Simulation summary

[MACE-MPA-0 (machine-learned potential)] Co3Pt2Cu (space group C2/m), -0.75% biaxial strain in the (001) plane: mean atomic volume = 12.9 Å^3/atom
[r2SCAN meta-GGA] Ti3Te4 (space group R-3): lowest zone-center optical phonon frequency (negative if imaginary) = 59.90 1/cm
[MACE-MPA-0 (machine-learned potential)] Ca2TiBiO6 (space group R3): mean atomic volume = 13.9 Å^3/atom
[DFT (PBEsol)] Pd5Ag2As (space group I4/mmm), -1.5% (110) biaxial strain: mean atomic volume = 15.0 Å^3/atom
[vdW-DF2] MgZrSe2 (space group P63/mmc): heat of formation = -1.21 eV atom⁻¹
[HSE06 hybrid DFT] Hf5SnSi2 (space group I4/mcm) (remark: doubtful: it includes the strain energy of another functional's geometry): heat of formation = -0.68 eV atom⁻¹
[HSE06 hybrid DFT] VCu2 (space group Immm): heat of formation = 0.19 eV atom⁻¹
[r2SCAN meta-GGA] BaPdLiGa (space group R3m): mean atomic volume = 24.6 Å^3/atom
[r²SCANh] Li3PO4 (space group I-42m): mean atomic volume = 9.4 Å^3/atom; vs experimental value: Li3PO4 (Pnma): volume 9.85 Å³/atom (diffraction)
[DFT-LDA] TaMo3S7Se (space group P3m1): near-Fermi-level density of states (DOS, window half-width ≈ 0.4 eV) = 0.191 states/eV per atom
[rVV10] MnFe4Co2Pd (space group I4/mmm): lowest zone-center optical phonon frequency (negative if imaginary) = 82.26 1/cm
[v2-sregTM] WMo2Co2 (space group I4mm): net magnetization = 0.39 Bohr magnetons per atom